Simulation summary

Compound	Symmetry	Theory	Result	observed
SrCaGe	Pnma, orthorhombic	r2SCANh	calculated least direct gap 1.11 eV; density 3.63 g/cm³; energy above competing phases -33 meV/atom	-
CaHgO2	R-3m	r²SCAN	calculated least direct gap 3.33 eV	-
MgAlON	Pca21	HSE06	calculated least direct gap 4.34 eV; density 3.04 g/cm³; energy above competing phases 77 meV/atom	-
BeSnSb2	I-42d, tetragonal	HSE06	calculated least direct gap 0.79 eV	-
orthorhombic yttrium orthoaluminate	-	r²SCAN	calculated least direct gap 6.27 eV	-
Ca3BiN	P63/mmc, hexagonal	HSE06	calculated least direct gap 1.25 eV	-
orthorhombic barium orthosilicate	Pnma, orthorhombic	r²SCAN	calculated least direct gap 5.40 eV	-
Ge2Te3	C2/m, monoclinic	r²SCAN	calculated least direct gap 1.16 eV	-
LiCuIn2Te4	I-4	HSE06	calculated least direct gap 1.52 eV	-
VOCl (vanadium(III) oxychloride)	Pmmn, orthorhombic	r2SCAN+U+rVV10	calculated least direct gap 1.62 eV	band gap 2.0 eV
Ge3As2P	C2/m, monoclinic	HSE06	calculated least direct gap 1.09 eV	-
MgSnO3	R3c	HSE06	calculated least direct gap 4.36 eV; calculated band gap with spin-orbit coupling 4.23 eV; density 5.73 g/cm³; energy above competing phases 13 meV/atom	MgSnO3 (phase not stated): optical gap 3.38 eV (film, direct allowed, spray-deposited from 1:1 Mg:Sn solution, annealed at 500 C, Tauc plot)
Ca3As2P	P-62m, hexagonal	HSE06	calculated least direct gap 1.68 eV; calculated band gap with spin-orbit coupling 0.40 eV	-
normal spinel manganese gallate	-	HSE06	calculated least direct gap 3.20 eV	-
ordered GaAs0.75P0.25	P-43m, cubic	r²SCAN	calculated least direct gap 1.28 eV	GaAs0.75P0.25 (alloy, F-43m): band gap 1.72 eV (film, photoluminescence)
Li4Sn3O8	R-3m	HSE06	calculated least direct gap 3.99 eV; calculated band gap with spin-orbit coupling 3.99 eV; density 5.27 g/cm³; energy above competing phases 131 meV/atom	-
BaBi2O6	P-31m	r2SCAN+rVV10	calculated least direct gap 1.99 eV	optical gap 1.93 eV (diffuse reflectance)
ordered CdSn0.5Si0.5N2	Pmn21, orthorhombic	HSE06	calculated least direct gap 1.34 eV	-
Ag2ZrTeO6	R-3, rhombohedral	HSE06	calculated least direct gap 3.58 eV	-
CdSbS2Br	C2/m, monoclinic	HSE06+D3	calculated least direct gap 2.44 eV; density 5.34 g/cm³; energy above competing phases -16 meV/atom	-
Zn3Mo2O9	P21/m	r2SCANh	calculated least direct gap 4.32 eV; calculated band gap with spin-orbit coupling 4.24 eV; density 4.33 g/cm³; energy above competing phases 7 meV/atom	-
Zn3SeS2	Cc, monoclinic	HSE06	calculated least direct gap 3.05 eV	-
Y3CoO6	Cmc21, orthorhombic	HSE06	calculated least direct gap 3.33 eV; calculated band gap with spin-orbit coupling 3.32 eV	-
Sc3MoN4	P2/c, monoclinic	HSE06	calculated least direct gap 1.46 eV	-
Ca2YNbO6	P21/c, monoclinic	HSE06	calculated least direct gap 5.11 eV	-
CrGeSe3	R-3, rhombohedral	HSE06	calculated least direct gap 1.91 eV	-
SrGeTeO6	P312, trigonal	HSE06	calculated least direct gap 5.43 eV; calculated band gap with spin-orbit coupling 5.25 eV; density 5.25 g/cm³; energy above competing phases -64 meV/atom	-
RbTlGeS3	C2/m, monoclinic	HSE06	calculated least direct gap 2.96 eV	-
Li2Sn2Se3	C2/m	HSE06	calculated least direct gap 0.97 eV	-
HfSnO4	Cmmm, orthorhombic	HSE06	calculated least direct gap 4.15 eV; density 8.11 g/cm³; energy above competing phases 23 meV/atom	-
TlAgCdTe3	Cm, monoclinic	HSE06	calculated least direct gap 0.24 eV; calculated band gap with spin-orbit coupling 0.00 eV	-
full-Heusler Sr2AuBi	-	HSE06	calculated least direct gap 0.67 eV	-